{"formula": "Ti4RuFe3", "sg": "I4/mmm", "case": "(001) plane strained biaxially by -2.25%", "xc": "PBEsol", "mean atomic volume [A^3/atom]": 12.4}
{"formula": "Ba3SiO", "sg": "Imma", "xc": "SG4", "mean atomic volume [A^3/atom]": 29.5}
{"formula": "BaSe", "sg": "Pm-3m", "xc": "WC", "mean atomic volume [A^3/atom]": 30.4, "experiment": "BaSe (Fm-3m): volume = 35.94 Å³/atom (diffraction)"}
{"formula": "geversite (PtSb2)", "xc": "PBEsol", "mean atomic volume [A^3/atom]": 22.4, "experiment": "volume = 22.28 Å³/atom (diffraction)"}
{"formula": "Ag3Cu4", "sg": "I4/mmm", "case": "-1% biaxial strain in the (001) plane", "xc": "PET-OMat-S (machine-learned potential)", "mean atomic volume [A^3/atom]": 14.3}
{"formula": "Ba2PbS3", "sg": "P-3m1", "case": "P-3m1 order with 33% unlike pairs", "xc": "PBEsol", "mean atomic volume [A^3/atom]": 29.8}
{"formula": "NbW2Pt2Al4", "sg": "C222", "xc": "r2SCAN", "mean atomic volume [A^3/atom]": 15.5}
{"formula": "LaOs2Ga2C", "sg": "P4/mmm", "xc": "r2SCAN", "mean atomic volume [A^3/atom]": 16.2}
{"formula": "KBe2F5", "sg": "C2", "case": "uniaxial strain ∥ [001]: -0.5%", "xc": "HSE06", "mean atomic volume [A^3/atom]": 13.7}
{"formula": "MgHfZnCd", "sg": "Amm2", "xc": "PBEsol", "mean atomic volume [A^3/atom]": 18.7}
{"formula": "Hf2CAs", "sg": "P63/mmc", "case": "(0001) plane strained biaxially by +2%", "xc": "PBEsol+SOC", "mean atomic volume [A^3/atom]": 15.8}
{"formula": "Ag3P11", "sg": "Cm", "case": "(100) plane strained biaxially by +1%", "xc": "PET-OMat-S (machine-learned potential)", "mean atomic volume [A^3/atom]": 21.1, "experiment": "unstrained Ag3P11 (Cm): volume = 20.31 Å³/atom (diffraction)"}
{"formula": "TiSn2NbSe8", "sg": "P3m1", "xc": "r2SCAN+rVV10", "mean atomic volume [A^3/atom]": 24.3}
{"formula": "LuBiC3N6", "sg": "R3", "case": "(0001) plane strained biaxially by -1%", "xc": "r2SCAN", "mean atomic volume [A^3/atom]": 16.0}
{"formula": "ordered SiS0.5Se1.5", "sg": "C2/m", "case": "C2/m ordered phase, 0% dissimilar pairs", "xc": "PET-MAD-S 1.6+D3(BJ) (machine-learned potential)", "mean atomic volume [A^3/atom]": 27.2}
{"formula": "Y2RePt3Si4", "sg": "P-4m2", "xc": "SevenNet-0 (machine-learned potential)", "mean atomic volume [A^3/atom]": 17.3}
{"formula": "Sr3Ta2O8", "sg": "R-3m", "case": "uniaxial strain ∥ [1-100]: +1%", "xc": "MACE-MPA-0 (machine-learned potential)", "mean atomic volume [A^3/atom]": 16.6}
{"formula": "SnTe", "sg": "P21/m", "xc": "rVV10", "mean atomic volume [A^3/atom]": 33.7, "experiment": "SnTe (Fm-3m): volume = 31.11 Å³/atom (diffraction)"}
{"formula": "Cd2Hg2SeTe3", "sg": "Amm2", "xc": "PET-OMat-S (machine-learned potential)", "mean atomic volume [A^3/atom]": 35.1}
{"formula": "K2UBr6", "sg": "Fm-3m", "xc": "PBEsol", "mean atomic volume [A^3/atom]": 34.6}
{"formula": "YWO4", "sg": "Cmmm", "case": "(010) plane strained biaxially by -1.5%", "xc": "PBEsol", "mean atomic volume [A^3/atom]": 12.6}
{"formula": "Ta5Ti3", "sg": "P4/mmm", "xc": "PBEsol", "mean atomic volume [A^3/atom]": 17.2}
{"formula": "CO2-III", "sg": "Cmce", "xc": "LDA", "mean atomic volume [A^3/atom]": 12.1, "experiment": "CO2 (Pa-3): volume = 14.82 Å³/atom (150 K, diffraction)"}
{"formula": "RbKMgSnTe4", "sg": "I222", "xc": "PBEsol", "mean atomic volume [A^3/atom]": 33.9}